Calculated properties

According to RPBE, Mo (molybdenum) in No. 229 has a stiffness matrix element C44 of 102.9 GPa. In the lab, it shows a C44 of 109 GPa (body-centered cubic, quoted earlier experiment).

At the DFT-r2SCAN level, AlSc₄Y₂N₇ in No. 107 (remark: doubtful: it includes the strain energy of another functional's geometry) shows a formation enthalpy of -1.90 eV per atom.

According to DFT-PBE, HfC2 in P6/mmm has a volume of 9.6 Å³ per atom.

According to DFT-PBE, a nanosheet of ZrHfS₄ has a hole effective mass (harmonic mean over directions) of 0.249 m_e.